Calculated properties

Compound & Symmetry & Case & Functional & Remark & Result & measured \\
\hline
CaCdSi2O6 & C2/c & - & r2SCAN+rVV10 & - & calculated widest gap near the Fermi level 4.226 eV; calculated gap between filled and empty levels 4.226 eV & - \\
Ba$_{2}$LaTaO$_{6}$ & R$\bar{3}$, #148 & - & HSE03 & - & calculated widest gap near the Fermi level 4.932 eV; calculated gap between filled and empty levels 4.932 eV & - \\
FeSi-type RuSi & P213 & Ge substituting for Si, 1 in 16 & HSE06@PBE & - & calculated widest gap near the Fermi level 0.727 eV; calculated gap between filled and empty levels 0.727 eV & undoped RuSi (P213): band gap 0.26 eV (electrical transport) \\
Sc$_{3}$Ga$_{2}$AlN$_{6}$ & Cm, #8 & S substituting for N (site 4 of 6), 1 in 18 & r²SCAN & - & calculated widest gap near the Fermi level 1.996 eV; calculated gap between filled and empty levels 0.000 eV & - \\
ordered Hf$_{0.5}$Ti$_{0.5}$O$_{2}$ & Pc, #7 & neutral O vacancy defect (next to 2 Hf and 2 Ti), 24-atom cell & PBEsol & doubtful: a label or description may not fit the structure that was computed & calculated widest gap near the Fermi level 2.240 eV; calculated gap between filled and empty levels 0.562 eV & Hf0.5Ti0.5O2 (orthorhombic, Pbcn): optical gap 3.42 eV (nanostructure, nanocrystalline sputtered film, allowed indirect transition, optical transmission) \\
Cd$_{3}$SeTe$_{2}$ & P3m1, #156 & - & PBE & - & calculated widest gap near the Fermi level 0.245 eV; calculated gap between filled and empty levels 0.245 eV & - \\
AsSbSTe2 & R3m & - & HSE06 & doubtful: the k-points may have missed a band edge, or a crossing of bands & calculated widest gap near the Fermi level 0.394 eV; calculated gap between filled and empty levels 0.394 eV & - \\
K$_{2}$RbCl$_{3}$ & I4/mmm, #139 & S substituting for Cl (next to 2 K and 4 Rb), 1 in 15 & HSE06 & - & calculated widest gap near the Fermi level 3.170 eV; calculated gap between filled and empty levels 1.904 eV; net spin moment of the cell 1 μB; largest spin moment on one atom 0.791 μB & - \\
ZrO2 & P42/nmc & neutral Zr interstitial, 24-atom cell & PBE0 & - & calculated widest gap near the Fermi level 2.775 eV; calculated gap between filled and empty levels 2.567 eV & undoped ZrO2 (tetragonal, P42/nmc): band gap 5.8 eV \\
GaAlB$_{4}$N$_{6}$ & P3m1, #156 & - & PBE & - & calculated widest gap near the Fermi level 3.195 eV; calculated gap between filled and empty levels 3.195 eV & - \\
BaSnS2 & P21/c & - & HSE06@PBE & - & calculated widest gap near the Fermi level 2.197 eV; calculated gap between filled and empty levels 2.197 eV & band gap 2.4 eV (monoclinic) \\
BaCaTi2O6 & Pmm2 & Sr substituting for Ca, 1 in 4 & rev-vdW-DF2 & - & calculated widest gap near the Fermi level 1.955 eV; calculated gap between filled and empty levels 1.955 eV & - \\